Calculated properties

r²SCAN-L run on Hf2RhPt3 [P4mm] finished: E_form = -0.9 eV per atom
r²SCAN+SOC run on monoclinic indium orthotantalate, +0.5% uniaxial strain parallel to [010] finished: strain energy per atom = 0.159 meV per atom, uniaxial stress (+ tensile, − compressive) = 0.845 GPa
r2SCAN run on As2ZrO5 [Cmc21] finished: calculated band gap Eg = 3.0 eV
r2SCAN run on zinc orthosilicate-III, (010) plane strained biaxially by -0.5% (remark: without LO-TO splitting) finished: ω_max(Γ) = 1028 cm-1
AM05 run on In2Al2PSb3 [R3m] finished: atomic volume = 30 Å³ per atom
r2SCAN run on Sr3Sc2O5S [P4/mmm], +2.25% biaxial strain in the (001) plane, other dimensions held finished: average nearest-neighbour interatomic distance = 2.340 Å, minimum first-shell distance around S = 3.402 Å, distance from sulfur to the furthest atom in its first coordination sphere = 4.160 Å
PBEsol run on Ta2W2Mo [I4mm], +2% uniaxial strain parallel to [100] (remark: without LO-TO splitting) finished: ω_max(Γ) = 245 cm-1
MS0 run on NaLaTe2 [R-3m] finished: E_form = -1.5 eV per atom
vdW-DF3-opt1 run on V8MoWAl2 [I4/mmm] finished: atomic volume = 14 Å³ per atom
HSE06 run on ordered Cd0.25Mg0.75O [R3m] finished: electron effective mass = 0.40 m₀
MACE-MPA-0 (machine-learned potential) run on diyttrium trisulfide [Fddd] (remark: without LO-TO splitting) finished: ω_max(Γ) = 311 cm-1
PBEsol run on BaSr2Ga [P4/mmm] finished: atomic volume = 41 Å³ per atom
HSE06 run on SrAgSb [P-6m2] (remark: doubtful: it includes the strain energy of another functional's geometry) finished: E_form = -0.8 eV per atom
r2SCAN run on ordered KAuSe0.25S0.75 [Pm] finished: one-third of the trace of the high-frequency dielectric tensor = 3.997, polarization-averaged long-wavelength refractive index = 1.999
PBEsol run on Li5AuO2Te [P4/mmm] (remark: without LO-TO splitting) finished: ω_max(Γ) = 626 cm-1
SevenNet-0 (machine-learned potential) run on BeHgGeTe4 [I-4] finished: lowest ω_opt(Γ) (< 0 if imaginary) = 40.19 cm-1
r2SCAN run on W5Ru3 [Cmmm] finished: volumetric mass density = 16.76 g/cm³, average nearest-neighbour interatomic distance = 2.632 Å, unit cell dimension a = 6.639 Å, unit-cell edge length b = 8.489 Å, lattice parameter c = 4.298 Å, W-site bond length averaged over the 8 nearest neighbours = 2.702 Å
TPSSh run on ordered In0.4Ga0.2Al0.4N [I-4m2] finished: calculated smallest valence-to-conduction band gap at the same k-point = 1.673 eV
r2SCAN run on delafossite AgAlO2 [R-3m], at 1.5 GPa finished: atomic volume = 11 Å³ per atom; vs expt.: AgAlO2 (P63/mmc) at ambient pressure: volume 11.09 Å³/atom (diffraction)
r2SCAN run on caesium lead bromide [I4/mcm] finished: calculated band gap Eg = 2.2 eV
r2SCAN run on ZnY2F8 [C2/m] (remark: without LO-TO splitting) finished: ω_max(Γ) = 582 cm-1
r2SCAN run on Mg2Si [Fm-3m], -1.2% uniaxial strain along [001] finished: atomic volume = 21 Å³ per atom; vs expt.: unstrained Mg2Si (Fm-3m): volume 21.34 Å³/atom (diffraction)
PBEsol run on NbRu2Mo5 [I4/mmm] finished: bulk modulus = 276 GPa
PBEsol run on ordered TaW0.5Mo0.5C2 [P3m1], same cell size and shape as Ta2WMoN4 finished: phonon-limited basal-plane resistivity at 300 K = 42.89 μΩ cm, 300 K lattice-scattering resistivity along c = 90.18 μΩ cm, λ = 1.032, conduction-electron mean free path at 300 K = 1.998 nm